Task: estimate the r²SCAN with spin-orbit coupling, by independent particles and with the shift to HSE06's gap, where absorption reaches 1 per μm result for chalcopyrite silver gallium telluride (geometry optimized at the r²SCAN+rVV10 level).
Answer: calculated optical bandgap (Eg^opt) 1.19 eV
Experiment gives AgGaTe2 (I-42d) a band gap of 1.32 eV (chalcopyrite, 300 K).

Task: estimate the r²SCAN+rVV10 result for wolframite-type magnesium tungstate (No. 13) (remark: the highest of several in any direction).
Answer: longitudinal optical phonon frequency at the Γ point 929 1/cm

Task: estimate the r2SCAN meta-GGA result for beta-NbPt₃.
Answer: energy of cohesion 6.57 eV per atom

Task: estimate the r²SCAN-L result for 211 MAX phase Nb₂AlC.
Answer: formation energy from the elements -0.56 eV per atom

Q: What does vdW-DF-cx give for cubic Nb-Ir compound Nb₃Ir (No. 223)?
A: The cell parameter a is 5.119 Å.
As measured, it has a = 5.139 Å (A15).

Task: estimate the optB88-vdW result for orthorhombic palladium disulfide.
Answer: average volume per atom 19.7 Å^3/atom
Experimentally, PdS2 (Pbca) has a volume of 18.99 Å³/atom (diffraction).

Task: estimate the revPBE result for rock-salt SrSe (Fm-3m).
Answer: bulk modulus 38 GPa
Experiment gives it a bulk modulus of 45.2 GPa (powder).

Q: What does DFT-LDA give for Sr(NO3)2 (Pa-3) (remark: of the electrons alone, at long wavelengths)?
A: The refr. index is 1.65 and the birefringence magnitude is 0.000.
Measurements on it find a refractive index of 1.59 (at 589 nm).

Q: What does GGA-PBEsol give for rocksalt potassium fluoride (using the r²SCAN-relaxed structure) (remark: on the structure from r²SCAN)?
A: The ε∞ is 2.02.
Measurements on KF (Fm-3m) find an electronic permittivity of 1.85.

Q: What does HSEsol give for TeCl4 (C2/c)?
A: The average volume per atom is 34.0 Å^3/atom.
In experiments on it, the volume is 30.23 Å³/atom (diffraction).

Task: estimate the vdW-DF2 result for NaYTe4O10 (P42/nbc).
Answer: formation energy from the elements -1.74 eV per atom

Q: What does DFT-LDA give for dysprosium gallium garnet (Dy₃Ga₅O₁₂)?
A: The cell parameter a is 12.125 Å.
Experiment gives it a = 12.32 Å (garnet).

Q: What does r²SCAN0 give for orthorhombic lead hafnate (No. 55)?
A: The bulk modulus is 138 GPa.
Experiment gives it a bulk modulus of 142 GPa (orthorhombic perovskite).

Q: What does PBE+D3 give for shandite-type Co₃Sn₂S₂?
A: The cell parameter a is 5.315 Å and the c is 12.995 Å.
Measurements on it find a = 5.375, c = 13.189 Å (powder XRD).

Q: What does GGA-PBE give for cubic strontium fluoride?
A: The ω_max(Γ) with LO-TO splitting is 366 1/cm and the longitudinal optical phonon frequency at the Γ point is 366 1/cm.
As measured, SrF2 (Fm-3m) has a zone-centre LO phonon of 381 cm⁻¹ (fluorite, 298 K).

Q: What does rev-vdW-DF2 give for zircon-type yttrium chromate(V)?
A: The formation energy from the elements is -2.79 eV per atom.